[RPBE//rev-vdW-DF2] W2B (space group I4/mcm) (remark: not checked against measurements): formation energy = -0.26 eV/atom; vs lab value: formation enthalpy -66.9 kJ/mol (tetragonal, 298 K)
[rev-vdW-DF2] γ-ZrH (space group P42/mmc) (remark: not checked against measurements): formation energy = -0.45 eV/atom
[rev-vdW-DF2] ditantalum boride (Ta2B) (space group I4/mcm) (remark: not checked against measurements; has imaginary modes): formation energy = -0.53 eV/atom
[rev-vdW-DF2] alpha-titanium tribromide (remark: not checked against measurements; has imaginary modes; open d shells are described poorly without a U): formation energy (from solid Ti and Br₂ gas) = -1.48 eV/atom
[rev-vdW-DF2] AlB2-type hafnium diboride (remark: not checked against measurements): formation energy = -1.03 eV/atom; vs lab value: formation enthalpy -336.6 kJ/mol (hexagonal, 298 K)
[rev-vdW-DF2] tetragonal tungsten monoboride (remark: not checked against measurements): formation energy = -0.36 eV/atom; vs lab value: formation enthalpy -17 kcal/mol (298 K)
[rev-vdW-DF2] Pd-Al compound PdAl2 (space group Fm-3m) (remark: counts from a falsely ferromagnetic state of an element): formation energy = -0.63 eV/atom
[rev-vdW-DF2] Ru5Si3 (space group Pbam): formation energy = -0.40 eV/atom
[r²SCAN+rVV10//rev-vdW-DF2] Ir3Si (iridium silicide) (space group I4/mcm): formation energy = -0.40 eV/atom; vs lab value: formation enthalpy -36.7 kcal/mol (298 K)
[RPBE//rev-vdW-DF2] C15 Zn2Hf (space group Fd-3m) (remark: not checked against measurements): formation energy = -0.20 eV/atom
[r²SCAN+rVV10//rev-vdW-DF2] m-hafnia (remark: not checked against measurements): formation energy = -3.87 eV/atom; vs lab value: formation enthalpy -1144.7 kJ/mol, or -3.9547 eV/atom (monoclinic, 298 K)
[RPBE//rev-vdW-DF2] Ru-Zn compound RuZn3 (space group I4/mmm) (remark: not checked against measurements): formation energy = -0.12 eV/atom
[r²SCAN+rVV10//rev-vdW-DF2] Ti3B4 (space group Immm) (remark: not checked against measurements): formation energy = -1.02 eV/atom
[r²SCAN+rVV10//rev-vdW-DF2] WC-type ruthenium monoboride (remark: not checked against measurements): formation energy = -0.36 eV/atom
[r²SCAN+rVV10//rev-vdW-DF2] hP12-WB2 (space group P63/mmc) (remark: not checked against measurements): formation energy = -0.34 eV/atom
[rev-vdW-DF2] Ir4Si5 (iridium silicide) (space group P2_1/m): formation energy = -0.62 eV/atom
[RPBE//rev-vdW-DF2] zirconium disilicide (ZrSi2) (space group Cmcm): formation energy = -0.63 eV/atom; vs lab value: formation enthalpy -151 kJ/mol (C49, 298 K)
[r²SCAN+rVV10//rev-vdW-DF2] zeta-Fe2N-type ditungsten carbide (remark: not checked against measurements): formation energy = -0.02 eV/atom; vs lab value: W2C (phase not stated): formation enthalpy -6.3 kcal/mol (298 K, combustion calorimetry)
[rev-vdW-DF2] tungsten difluoride dioxide (WO2F2) (space group Cmcm) (remark: not checked against measurements; has imaginary modes): formation energy (from solid W and O₂ gas and F₂ gas) = -2.54 eV/atom
[r²SCAN+rVV10//rev-vdW-DF2] copper(I) nitride (Cu3N) (space group Pm-3m) (remark: not checked against measurements): formation energy = 0.24 eV/atom; vs lab value: formation enthalpy 75 kJ/mol (298 K)
[r²SCAN+rVV10//rev-vdW-DF2] V2C (space group Pbcn) (remark: not checked against measurements): formation energy = -0.58 eV/atom; vs lab value: V2C (phase not stated): formation enthalpy -35.4 kcal/mol, or -0.512 eV/atom (298 K)
[optB88-vdW//rev-vdW-DF2] alpha-aluminum oxide (remark: not checked against measurements): formation energy = -3.33 eV/atom; vs lab value: formation enthalpy -399 kcal/mol (α, 298 K)
[optB88-vdW//rev-vdW-DF2] CrB-type scandium monosilicide: formation energy = -0.82 eV/atom
[RPBE//rev-vdW-DF2] zirconium monochloride (ZrCl) (space group R-3m) (remark: not checked against measurements): formation energy = -1.22 eV/atom; vs lab value: formation enthalpy -63 kcal/mol (single crystal, 298.15 K)
[optB86b-vdW on r²SCAN geometries] WN (space group Pm-3m): formation energy = -0.54 eV/atom; vs lab value: WN (δ, WC-type, P-6m2): formation enthalpy -24.5 kJ/mol (298 K)
[RPBE//rev-vdW-DF2] L10 PdZn (space group P4/mmm) (remark: not checked against measurements; counts from a falsely ferromagnetic state of an element): formation energy = -0.55 eV/atom
[rev-vdW-DF2] V5P3 (space group P63/mcm) (remark: not checked against measurements): formation energy (from solid V and black phosphorus) = -0.80 eV/atom
[RPBE//rev-vdW-DF2] Nb4N5 (niobium nitride) (space group I4/m) (remark: not checked against measurements): formation energy = -0.87 eV/atom
[PBEsol on r²SCAN geometries] niobium diboride (NbB2) (space group P6/mmm): formation energy = -0.79 eV/atom; vs lab value: formation enthalpy -251.2 kJ/mol (298 K)
[RPBE on rescaled r²SCAN geometries] ditantalum nitride (Ta2N) (space group P-31m): formation energy = -0.78 eV/atom; vs lab value: formation enthalpy -270.7 kJ/mol, or -0.9352 eV/atom (298.15 K, combustion bomb calorimetry)
[RPBE//rev-vdW-DF2] TiB (space group Pnma) (remark: not checked against measurements): formation energy = -0.82 eV/atom; vs lab value: formation enthalpy -160 kJ/mol (298 K)
[optB88-vdW//rev-vdW-DF2] Nb3P (niobium phosphide) (space group P4_2/n) (remark: not checked against measurements): formation energy (from solid Nb and black phosphorus) = -0.62 eV/atom